First-principles data

ThSi2-type yttrium disilicide
functional: r2SCAN meta-GGA
mean atomic volume: 19.2 Å³ per atom
lab value: YSi2 (P6/mmm): volume 17.53 Å³/atom (diffraction)

K2Hf9N12 [C2/m]
functional: r2SCAN meta-GGA
total magnetic moment per atom: 0.00 μB per atom

KB4CN3 [No. 194]
functional: HSE06 hybrid DFT
computed VBM–CBM gap: 2.53 eV

Al7As5S3 [No. 26]
functional: r2SCAN+rVV10
mean atomic volume: 22.8 Å³ per atom

CsInSe [No. 63]
functional: r2SCAN meta-GGA
shear modulus: 7 GPa
Young's modulus E: 19 GPa

Cd4ZnO5 (001) [No. 87]
functional: r2SCAN+rVV10
E_surf: 0.96 J/m2

Zr4C3N [No. 166]
functional: r2SCAN meta-GGA
mean atomic volume: 12.8 Å³ per atom

Cs2NaTaTe4 [No. 121]
functional: HSE06 hybrid DFT
computed VBM–CBM gap: 2.03 eV

Ba2H3(BH4) [P3m1]
functional: r2SCAN+rVV10
compression modulus: 34 GPa

Ta5Zn [P21/m], (001) surface
functional: r2SCAN meta-GGA
r²SCAN adsorption energy E_ads of molecularly adsorbed H2O: -0.39 eV

BeNiP2O7 [No. 5]
functional: r2SCAN+U
computed VBM–CBM gap: 3.51 eV

Th2N2Te [No. 139]
functional: HSEsol
total magnetic moment per atom: 0.00 μB per atom

Sr3CaTa2O9 (10-1) [No. 14]
functional: r2SCAN meta-GGA
E_surf: 1.15 J/m2

Ba20Bi3Sc8O28 [No. 47]
functional: r2SCAN meta-GGA
total magnetic moment per atom: 0.00 μB per atom

Ta2W5 [No. 12]
functional: r2SCAN meta-GGA
total magnetic moment per atom: 0.00 μB per atom

IrZn [No. 187], face: (0 0 1)
functional: a learned potential, on slabs that it relaxed and DFT didn't
Wulff-averaged surface energy from slabs optimized by a machine learning interatomic potential without DFT relaxation: 2.27 J/m2
Wulff area fraction of the main facet family from slabs relaxed with a machine-learning potential but not with DFT: 35 %
flatness of the Wulff construction from slabs optimized with a machine-learned interatomic potential and not with DFT: 1
equilibrium morphology elongation (slabs optimised with an ML potential, not with DFT): 1.07
sphericity of the equilibrium crystal shape from slabs relaxed with a machine-learning potential rather than DFT: 0.94
proportion of the equilibrium habit covered by {001} faces, based on MLP-relaxed slabs without DFT re-relaxation: 14 %

Mg3Ta3N7 [No. 146]
functional: HSE06 hybrid DFT
mean atomic volume: 11.1 Å³ per atom

Mg12SbTe10I [P-4m2]
functional: r2SCAN+rVV10
mean atomic volume: 33.4 Å³ per atom

Ca2NiSn6 [No. 225]
functional: r2SCAN meta-GGA
enthalpy of formation: -0.25 eV atom⁻¹

Sc2Te3 [Fddd]
functional: r2SCAN+rVV10
shear modulus: 28 GPa
Young's modulus E: 69 GPa

BaHf6N8 [No. 25]
functional: r2SCAN+rVV10
calculated density: 10.41 g/cm³
formation energy with respect to competing phases: 27 meV/atom
cohesive energy: 7.24 eV atom⁻¹

RuNbO4 [I41md]
functional: r2SCAN meta-GGA
remark: the magnetic order is undecided
site magnetic moment (max.): 0.59 μ_B
saturation magnetic polarisation Js: 0.17 T
modulus of the electron spin polarization P(EF): 100 %
FM stabilisation energy against the most favourable competing order: 4 meV per magnetic atom

InGaAl2Sb4 [No. 82]
functional: r2SCAN meta-GGA
calculated density: 4.92 g/cm³
cohesive energy: 3.07 eV atom⁻¹

InGeSiSb [No. 9]
functional: r2SCAN meta-GGA
mean atomic volume: 27.5 Å³ per atom

Sr4ThB10C10 (001) [No. 83]
functional: r2SCAN meta-GGA
adsorption energy E_ads of H at the r2SCAN level: -1.15 eV
CH3 adsorption energy using the regularized-restored SCAN (r²SCAN) functional: -0.22 eV
atomic hydrogen adsorption energy minus CH3 adsorption energy from the r²SCAN meta-GGA: -0.92 eV

Ca2Gd3Si3O13 [No. 176]
functional: r2SCAN meta-GGA
remark: the magnetic order is undecided
site magnetic moment (max.): 6.86 μ_B
saturation magnetic polarisation Js: 0.35 T
FM stabilisation energy against the most favourable competing order: -7 meV per magnetic atom

CsCl-type RhIn (221)
functional: r2SCAN meta-GGA
E_surf: 1.41 J/m2

AcMg3Sb3 (11-23) [No. 148]
functional: r2SCAN+rVV10
ionization potential (IP): 4.28 eV

Sr2GeO4 [Pnma]
functional: HSE06 hybrid DFT
computed Eg^dir: 5.55 eV

KSr2Cr4P4 [No. 129]
functional: r2SCAN+rVV10
enthalpy of formation: -0.71 eV atom⁻¹

GaAs (gallium arsenide) [No. 157]
functional: r2SCAN+rVV10
compression modulus: 67 GPa
lab value: GaAs (F-43m): bulk modulus 75.4 GPa (298 K, adiabatic)

MgVO2 [No. 166]
functional: HSE06 hybrid DFT
computed Eg^dir: 3.53 eV